Calculated properties

Calculations on Hg2Zn2S3Se (space group P3m1, No. 156) with PBEsol (remark: without LO-TO splitting) yield an ω_max(Γ) of 328 cm^-1.

With PBE, we obtain for Mg3SnSe2Te2 (space group Pmmm, No. 47) (+2.25% uniaxial strain along [001]) a density of states within about 0.2 eV of the Fermi energy of 0.063 states/eV per atom, an energy relative to the unstrained structure of 3.123 meV atom⁻¹ and an applied uniaxial stress (σ > 0 for tension) of 1.684 GPa.

With PBE, we obtain for gallium arsenide (GaAs) (+1.5% uniaxial strain along [110]) a lowest q = 0 optical phonon frequency ν_opt (minus sign if imaginary) of 246.1 cm^-1.

Calculations on calcium germanide (CaGe2) (space group P-3m1, No. 164) with PET-OMat-S (machine-learned potential) yield a Debye temperature (elastic) of 311.4 K.

Calculations on CaMgCd2Cl8 (space group P2/m) (+1.12% shear strain between [010] and [100]) with HSE06@PBE yield a calculated band gap E_g of 5.1 eV.

As measured, InSb (F-43m) has a formation enthalpy of -7.44 kcal/mol (298 K). Calculations on wurtzite InSb (space group P63mc) with PBEsol yield a heat of formation of -0.1 eV per atom.

Calculations on strontium hafnium titanium oxide (Sr3HfTi2O9) (space group Cmmm, No. 65) (-2% biaxial strain in the (001) plane) with PBEsol yield an energy relative to the unstrained structure of 13.75 meV atom⁻¹ and a mean in-plane stress σ_∥ (positive = tensile) of -8.955 GPa.

Calculations on an atomically thin sheet of indium sulfide (InS) (+1.5% uniaxial strain along a shortest lattice vector) with LDA yield a calculated lowest direct band-gap energy E_dir of 1.793 eV.

Calculations on potassium sodium magnesium arsenide (KNaMg2As2) (space group P4mm, No. 99) (+3% biaxial strain in the (100) plane) with PBEsol yield an effective mass of electrons of 0.11 m0.

Measurements on CaSb2O6 (P-31m) find a volume of 13.27 Å³/atom (294 K, diffraction). With PBEsol, we obtain for PbSb2O6-type CaSb2O6 (space group P-31m) an atomic volume of 13 Å³/atom.

With PBE+D3(BJ), we obtain for niobium sulfide (NbS2) (space group P-3m1, No. 164) an in-plane ρλ product of 10.16 10⁻¹⁶ Ω m² and a ρλ product along [001] of 26.29 10⁻¹⁶ Ω m².

With PBEsol, we obtain for PbSrZrSnO6 (space group F-43m) (remark: without LO-TO splitting) an ω_max(Γ) of 821 cm^-1.

In the lab, AgF2 (Pbca) shows a volume of 13.59 Å³/atom (diffraction). Calculations on AgF2 (space group P42/mnm) with LDA yield an atomic volume of 14 Å³/atom.

Calculations on omega-phase Ti with r2SCAN (remark: doubtful: the average over energy may be far from the value at the Fermi level itself, and can even change the other way) yield a density of states within about 0.2 eV of the Fermi energy of 0.837 states/eV per atom.

With PBEsol, we obtain for W3Ge2Si4 (space group I4/mmm, No. 139) (+2.25% biaxial strain in the (001) plane) a density of states within about 0.2 eV of the Fermi energy of 0.129 states/eV per atom, an energy relative to the unstrained structure of 20.43 meV atom⁻¹ and a mean in-plane stress σ_∥ (positive = tensile) of 10.19 GPa.

With optB88-vdW, we obtain for TiAlAs (space group Fdd2) (+3.6% biaxial strain in the (001) plane) a calculated band gap E_g of 0.0 eV.

With PBE0@PBE, we obtain for hafnium tin oxide (HfSnO4) (space group I-4, No. 82) a calculated band gap E_g of 6.2 eV.

Calculations on Ga4PAsSb2 (space group R3m) with SevenNet-l3i5 (machine-learned potential) yield a K_0 of 50 GPa.

Calculations on ZrSnSSe3 (space group P3m1, No. 156) (-1% biaxial strain in the (0001) plane) with PBE+D3(BJ) yield an atomic volume of 24 Å³/atom.

With revPBE, we obtain for TaO2Cl (space group P4/mmm, No. 123) (remark: doubtful) a reciprocal of the direction-averaged inverse hole effective mass of 1.886 m0.

In the lab, Bi2Te3 (R-3m) shows a smallest direct gap of 0.18 eV. Calculations on bismuth telluride (Bi2Te3) (space group R-3m, No. 166) with LDA (VWN) yield a calculated lowest direct band-gap energy E_dir of 0.174 eV.

With PBE, we obtain for an atomically thin sheet of molybdenum telluride (MoTe2) an electron affinity χ of 3.8 eV.

With r2SCANh, we obtain for NiZnTi2O6 (space group R3) a maximum site-projected spin moment of 1.694 μ_B.

Calculations on HfZrSi4N6 (space group P3m1, No. 156) with PBE yield a density of states within about 0.4 eV of the Fermi energy of 0.103 states/eV per atom.

Calculations on intermetallic RhCo2 (space group C2/m, No. 12) with PET-OMat-S (machine-learned potential) yield a lowest q = 0 optical phonon frequency ν_opt (minus sign if imaginary) of 74.07 cm^-1.

With PET-OMat-S (machine-learned potential), we obtain for RuNiAl2 (space group P4/mmm) (+3% biaxial strain in the (001) plane) an energy relative to the unstrained structure of 21.68 meV atom⁻¹ and a mean in-plane stress σ_∥ (positive = tensile) of 8.827 GPa.

Calculations on scandium lutetium oxide (ScLuO3) (space group P3m1, No. 156) (+2.4% biaxial strain in the (0001) plane, other dimensions held) with PBEsol yield a calculated lowest direct band-gap energy E_dir of 3.995 eV.

Calculations on Fe3SSe2 (space group Cmcm, No. 63) (on the lattice of Cu3SSe2) with PBEsol yield a net spin moment of 1.4 μB/atom.

With HSE06, we obtain for cadmium zinc phosphide (CdZn2P2) (space group P-42m, No. 111) a calculated band gap E_g of 0.0 eV.

Experimentally, LiTaO3 (R3c) has a smallest direct gap of 4.9 eV (298 K). Calculations on paraelectric LiTaO3 with mBJ yield a calculated lowest direct band-gap energy E_dir of 4.758 eV.

With SevenNet-0 (machine-learned potential), we obtain for Y2PTe2S (space group P-3m1, No. 164) (remark: doubtful: it relaxed to a cell whose proportions differ from the given one's by over 8%; without LO-TO splitting) an ω_max(Γ) of 245 cm^-1.

With PET-OMAD-S (machine-learned potential), we obtain for scandium indium aluminum nitride (Sc2In2AlN5) (space group R3m, No. 160) (-1.5% uniaxial strain along [0001]) an atomic volume of 11 Å³/atom.